Computed values

We ran r²SCAN on NbTi$_{2}$N$_{3}$ [I4/mmm, no. 139] ((001)-plane biaxial strain: +2.25%, cell clamped out of plane) and found that its near-Fermi-level density of states (DOS, window half-width ≈ 0.2 eV) is 0.460 states/eV per atom, its energy relative to the unstrained structure is 21.68 meV per atom and its ⟨σ$_{∥}$⟩ (tension positive) is 14.96 GPa. We ran GGA-PBEsol on MoTi$_{2}$Hf$_{2}$N$_{5}$ [I4mm, no. 107] and found that its near-Fermi-level density of states (DOS, window half-width ≈ 0.2 eV) is 0.409 states/eV per atom. We ran GGA-PBE on CoGe [Pm-3m, no. 221] and found that its near-Fermi-level density of states (DOS, window half-width ≈ 0.2 eV) is 0.683 states/eV per atom, its ⟨v$_{F}$⟩ is 3.336 10⁵ m/s, its near-E$_{F}$ spin polarization is -43.95 % and its max. atomic spin moment m$_{s}$ is 0.784 μ_B. We ran LAK on VHfN$_{2}$ [P4/mmm, no. 123] (cell parameters taken from HfNbN$_{2}$) and found that its near-Fermi-level density of states (DOS, window half-width ≈ 0.2 eV) is 0.327 states/eV per atom, its ⟨v$_{F}$⟩ is 4.537 10⁵ m/s, its near-E$_{F}$ spin polarization is 47.46 % and its max. atomic spin moment m$_{s}$ is 1.986 μ_B. We ran LDA on AgNi [P4/mmm] (+2.4% uniaxial strain along [001]) and found that its near-Fermi-level density of states (DOS, window half-width ≈ 0.2 eV) is 1.506 states/eV per atom, its ⟨v$_{F}$⟩ is 2.500 10⁵ m/s, its near-E$_{F}$ spin polarization is -39.03 % and its max. atomic spin moment m$_{s}$ is 0.198 μ_B. When NiNbS4 [P-6m2] (+1.2% biaxial strain in the (0001) plane) is calculated with GGA-PBE, the near-Fermi-level density of states (DOS, window half-width ≈ 0.2 eV) is 0.527 states/eV per atom. When face-centered cubic Co (under biaxial strain of -0.5% in the (110) plane) is calculated with GGA-PBE, the near-Fermi-level density of states (DOS, window half-width ≈ 0.2 eV) is 1.183 states/eV per atom, the ⟨v$_{F}$⟩ is 3.682 10⁵ m/s, the near-E$_{F}$ spin polarization is -74.55 %, the max. atomic spin moment m$_{s}$ is 1.639 μ_B, the energy relative to the unstrained structure is 0.785 meV per atom and the ⟨σ$_{∥}$⟩ (tension positive) is -2.204 GPa. In experiments on Co (cubic close-packed (fcc), nanocrystalline, Fm-3m), the ordered moment is 1.8 μB (film, 21.6 nm, for Co, 300 K, SQUID magnetometry). We ran LDA on Sn$_{2}$SeTe [Pmn2$_{1}$, no. 31] (cell parameters taken from Ge$_{2}$SeTe) and found that its near-Fermi-level density of states (DOS, window half-width ≈ 0.2 eV) is 0.088 states/eV per atom.